{"compound": "Cd2HfO4", "space_group": "#12", "method": "MS-PBEl", "volume [Å³/atom]": 14.2}
{"compound": "NiIr2", "space_group": "#164", "method": "DFT-r2SCAN", "elastic constant C13 [GPa]": 174.2, "elastic constant C33 [GPa]": 582.3, "elastic constant C44 [GPa]": 157.8, "Poisson's ratio (Hill average)": 0.268, "longitudinal speed of sound in a polycrystal [km/s]": 5.500, "transverse speed of sound in a polycrystal [km/s]": 3.096}
{"compound": "tetragonal PbTiO3", "space_group": "P4mm", "system": "+1.5% shear strain between [001] and [100]", "observed": "unstrained PbTiO3 (P4mm): static permittivity = 200 (ceramic, approximate)", "method": "DFT-r2SCAN", "remark": "doubtful: two programs disagree under PBEsol", "static permittivity": 39.7}
{"compound": "LuMoO4Br", "space_group": "P-1", "system": "+0.8% uniaxial strain along [001]", "method": "DFT-HSE06", "lattice constant a [Å]": 5.956, "lattice constant b [Å]": 6.559, "lattice constant c [Å]": 6.998, "density [g/cm³]": 5.641, "mean distance to the nearest neighbour [Å]": 1.979, "shortest distance from O to its first shell of neighbours [Å]": 1.737}
{"compound": "Zr2S3Te", "space_group": "P3m1", "method": "LDA (VWN)", "calculated band gap [eV]": 0.00}
{"compound": "BaPd2Sn2", "space_group": "#12", "system": "+1.6% [100] uniaxial strain", "method": "MACE-MPA-0 (machine-learned potential)", "lowest optical phonon at the zone centre (negative if imaginary) [cm⁻¹]": 56.66}
{"compound": "HfTaSi", "space_group": "#46", "method": "DFT-r2SCAN", "lowest optical phonon at the zone centre (negative if imaginary) [cm⁻¹]": 111.7}
{"compound": "ZnMg2", "space_group": "#140", "method": "v2-sregTM", "density of states within about 0.2 eV of the Fermi level [states/eV per atom]": 0.381}
{"compound": "InGaAlP3", "space_group": "#156", "method": "DFT-PBEsol", "transverse speed of sound in a polycrystal [km/s]": 3.304, "elastic Debye temperature [K]": 391.5}
{"compound": "ordered Cd0.6Zn0.4Se0.4S0.4Te0.2", "space_group": "#44", "method": "DFT-HSE06", "density [g/cm³]": 5.194, "mean distance to the nearest neighbour [Å]": 2.486, "lattice constant a [Å]": 4.194, "lattice constant b [Å]": 21.11, "lattice constant c [Å]": 5.905, "mean distance from Se to its 4 nearest neighbours [Å]": 2.544}
{"compound": "rock-salt LiH", "observed": "shear modulus = 36 GPa (isotropic average of measured elastic constants), Young's modulus = 78.1 GPa (polycrystal, 298 K, 6Li isotope, ultrasound), C11 = 66.8 GPa (single crystal, 298 K, 7Li isotope, adiabatic), C12 = 14.9 GPa (298 K, adiabatic, 7Li isotope), C44 = 42.4 GPa (single crystal, ultrasonic sound velocity), Poisson's ratio = 0.086 (polycrystal, 298 K, 7Li isotope, ultrasound)", "method": "DFT-PBEsol", "shear modulus (Hill average) [GPa]": 44.69, "Young's modulus (Hill average) [GPa]": 95.63, "elastic constant C11 [GPa]": 90.20, "elastic constant C12 [GPa]": 10.50, "elastic constant C44 [GPa]": 48.24, "Poisson's ratio (Hill average)": 0.070}
{"compound": "MoSnPb", "space_group": "Ima2", "method": "DFT-r2SCAN", "density [g/cm³]": 10.73, "mean distance to the nearest neighbour [Å]": 2.865, "lattice constant a [Å]": 5.465, "lattice constant b [Å]": 6.915, "lattice constant c [Å]": 6.908, "mean distance from Sn to its 15 nearest neighbours [Å]": 3.338}